formula & symmetry & case & functional & result & experimental value \\
\hline
S & Pnnm & - & HSE06+D3(BJ) & calculated direct band gap 3.402 eV & - \\
Y₅PAs₄ & Immm & ε_biax = +0.8% in the (001) plane & GGA-PBEsol & V/N 24 Å³/atom & - \\
C₄H₅N₃O₅ & P-1 & - & r2SCAN+D3(BJ) & V/N 9 Å³/atom & volume 9.84 Å³/atom (170 K, diffraction) \\
BaAl2TiO6 & R-3 & R-3 order with 33% unlike pairs & GGA-PBEsol & energy relative to the R-3 ordering with 67% unlike pairs 52.63 meV per atom & - \\
titanium hafnium vanadium oxide TiHf₂VO₈ & C222 & biaxially strained by +2% in the (100) plane, cell otherwise fixed & WC & net spin moment 0.1 Bohr magnetons per atom & - \\
lead cadmium tin selenide Pb₂CdSnSe₄ & P3m1 & - & PET-MAD-S 1.6 (machine-learned potential) & formation energy from the elements -0.5 eV per atom & - \\
In₃Ga₃NSb₅ & Pmm2 & - & BEEF-vdW & reflectance R at λ = 589 nm 71.00 %; real part of the complex refractive index at 589 nm 2.408; extinction coefficient at 589 nm 4.647; extinction coefficient at 193 nm 2.136 & - \\
Ni₂GeO₄ (nickel germanate) & Fd-3m & - & DFT-LDA & calculated energy gap 0.5 eV & - \\
Mn3P & I-4 & -1.6% uniaxial strain along [001] & GGA-PBEsol & electronic DOS in a window of about ±0.4 eV centered on the Fermi energy 1.159 states/eV per atom; spin polarization near the Fermi level 0.39 %; maximum spin magnetic moment on a single atom 0.863 μB; ΔE vs. the undeformed cell 2.963 meV per atom; uniaxial stress (tension positive) -6.151 GPa & - \\
cadmium tin bromide CdSnBr₆ & R-3 & - & GGA-PBEsol & V/N 29 Å³/atom & - \\
Ca4Bi2O & I4/mmm & +2.4% shear strain between [001] and [100] & GGA-PBEsol & electron effective mass 0.20 mₑ & - \\
MgSc₂Rh intermetallic & P4/mmm & - & HSE06 hybrid DFT & formation energy from the elements -0.6 eV per atom & - \\